Formula; Space group; System; Theory; Result; experiment
NbHfCo4Si4; Cmmm; -; DFT (r2SCAN); density of states within about 0.2 eV of the Fermi energy 0.416 states/eV per atom; -
monoclinic MoZnO4; -; -1.5% (100) biaxial strain; hybrid DFT (HSE06); calculated energy band gap 3.75 eV; unstrained MoZnO4 (P2/c): band gap = 3.17 eV (powder, diffuse reflectance)
GaAlB2P4; Amm2; -2% biaxial strain in the (001) plane; hybrid DFT (HSE06); calculated energy band gap 1.09 eV; -
Zn3Hg2Cd3S8; P3m1; 3 GPa; RS-DDH; calculated smallest direct gap 1.789 eV; -
WMgO4; Cmcm; -; DFT (PBEsol); volume per atom 13.3 Å3/atom; WMgO4 (P2/c): volume = 10.98 Å³/atom (diffraction)
RuHf2N3; Immm; -; PET-OMAD-S (machine-learned potential); E_form -1.18 eV/atom; -
YInS2; R-3m; -; r2SCAN0; calculated energy band gap 2.38 eV; -
NaAsS2; R-3m; -; vdW-DF-cx; volume per atom 20.6 Å3/atom; NaAsS2 (P21/c): volume = 23.00 Å³/atom (diffraction)